Simulation summary

- Mg$_2$AgGe [F-43m]: PET-OMat-S (machine-learned potential) ΔH$_f$ 0.01 eV/atom
- GeSi$_2$ [P-3m1], biaxial ε$_∥$ = +2.4%, (0001) plane: PBEsol volume 21.6 Å^3/atom
- B2NSb [R3m]: AM05 volume 11.8 Å^3/atom
- TiSSe, sheet, +2.4% uniaxial strain in its plane, at right angles to a shortest lattice vector: PBEsol electronic DOS in a window of about ±0.2 eV centered on the Fermi energy 0.258 states/eV per atom, elastic strain energy 3.905 meV per atom, σ$_{2D}$ (uniaxial, tensile positive) 1.632 N/m
- Sr2RuNbO6 [I4/m]: r2SCAN volume 12.6 Å^3/atom
- orthorhombic molybdenum hemicarbide: PBEsol electronic DOS in a window of about ±0.4 eV centered on the Fermi energy 0.563 states/eV per atom
- BaSrTi$_2$O$_6$ (BST 50/50) [Pm], biaxial ε$_∥$ = +2.4%, (100) plane: TPSS harmonic mean of the directional hole effective masses 1.211 m0
- NbTi3Si2Ge2 [Pmmm], +1.5% uniaxial strain along [010]: PET-OMat-S (machine-learned potential) elastic strain energy 1.194 meV per atom, uniaxial stress (tension positive) 1.692 GPa
- CoPt$_2$NiSi$_4$ [Pm]: PBEsol electronic DOS in a window of about ±0.2 eV centered on the Fermi energy 0.259 states/eV per atom
- simple cubic elemental tin: MS2 avg. Fermi velocity v$_F$ 13.44 10⁵ m/s
- rutile-type zirconium(IV) oxide: HSEsol theoretical E$_g$ (direct) 5.112 eV; vs measured: ZrO2 (monoclinic, P21/c): smallest direct gap = 5.3 eV (electron energy loss spectroscopy)
- ordered Mg$_{0.5}$Hg$_{0.5}$Se [P3m1]: LDA volume 26.8 Å^3/atom
- ErFe4B4 [P42/nmc]: PBE volume 9.7 Å^3/atom
- Mn$_3$Fe$_3$SnGe [P-6m2], at p = 2.5 GPa: PBEsol volume 12.1 Å^3/atom
- PbSnSSe [Amm2], uniaxially strained by -0.8% along [100]: HSE06@PBE (remark: doubtful: the step to a band edge, which was taken from another method's bands, may not hold here) theoretical E$_{gap}$ 1.10 eV
- Al$_3$BP$_4$ [R3m]: PBEsol conduction-band effective mass 0.34 m0
- PtNiSi$_2$ [P2$_1$]: PBEsol lattice parameter along the a axis 5.795 Å, lattice constant b 5.388 Å, c lattice constant 6.873 Å, density 9.592 g/cm3, mean nearest-neighbor separation 2.333 Å, conventional unit cell angle β 90.29 deg
- W$_3$AlC$_2$ [P6$_3$/mmc], shear strain of +3.38% between the [11-20] and [0001] directions: PBEsol electronic DOS in a window of about ±0.4 eV centered on the Fermi energy 0.644 states/eV per atom, elastic strain energy 4.389 meV per atom, shear stress 3.239 GPa
- Pb$_2$TiMnO$_6$ [P4/mmm]: PBE density 8.435 g/cm3, mean nearest-neighbor separation 2.098 Å, lattice parameter along the a axis 3.935 Å, c lattice constant 7.797 Å, mean distance d$_{avg}$ of the 12 nearest atoms from the Pb site 2.774 Å
- ZrTe$_2$ (zirconium(IV) telluride) [P-3m1], biaxial ε$_∥$ = +1.5%, (0001) plane: optB88-vdW volume 32.4 Å^3/atom
- LaB6 [Pm-3m], at 2.5 GPa: PBEsol lattice parameter along the a axis 4.112 Å, density 4.866 g/cm3, mean nearest-neighbor separation 1.837 Å; vs measured: LaB6 (D2_1 (CaB6 type), Pm-3m) at ambient pressure: a = 4.15 Å; LaB6 (Pm-3m) at ambient pressure: density = 4.76 g/cm³
- Ga$_3$Al$_2$As$_2$Sb$_3$ [Imm2]: PBEsol ΔH$_f$ -0.19 eV/atom
- ordered Zr$_{0.75}$Ti$_{0.25}$Zn$_2$ [R3m]: LDA electronic DOS in a window of about ±0.4 eV centered on the Fermi energy 1.013 states/eV per atom
- MgCd$_2$ZnTe$_4$ [Cm], uniaxially strained by +0.5% along [001]: PBE volume 34.1 Å^3/atom
- ordered Zr$_{0.75}$Hf$_{0.25}$O$_2$ [C2/c]: SevenNet-l3i5 (machine-learned potential) volume 11.6 Å^3/atom
- TiTaSiGe [Pmm2], biaxial ε$_∥$ = +0.8%, (010) plane: PBEsol volume 15.6 Å^3/atom
- BaHfC$_2$ [R3m]: PBE (remark: doubtful) electronic DOS in a window of about ±0.2 eV centered on the Fermi energy 0.641 states/eV per atom
- NbMo$_2$ [P-3m1], shear strain of +4.5% between the [1-100] and [0001] directions: PBE softest optical mode frequency at q = 0 (negative if unstable) 192.8 cm^-1
- ordered GeS$_{0.125}$Se$_{0.875}$ [Cm], uniaxially strained by -2.25% along [010]: rev-vdW-DF2 lattice parameter along the a axis 9.004 Å, lattice constant b 7.551 Å, c lattice constant 10.95 Å, density 5.201 g/cm3, mean nearest-neighbor separation 2.551 Å, d$_{min}$(Se–first shell) 2.580 Å
- Mo$_2$AgTe$_4$ [Fd-3m]: PBEsol electronic DOS in a window of about ±0.4 eV centered on the Fermi energy 0.674 states/eV per atom, spin polarisation of the electronic states near the Fermi level 24.28 %, maximum atom-resolved spin moment 1.871 μB
- InBN$_2$ [R32], at p = 4 GPa: rev-vdW-DF2 lattice parameter along the a axis 5.097 Å, c lattice constant 19.25 Å, density 5.302 g/cm3, mean nearest-neighbor separation 1.621 Å, d$_{min}$(N–first shell) 1.413 Å, longest N bond length in the first coordination shell 1.536 Å
- BaPbAl$_4$Te$_8$ [P422]: PET-MAD-S 1.6 (machine-learned potential) volume 34.2 Å^3/atom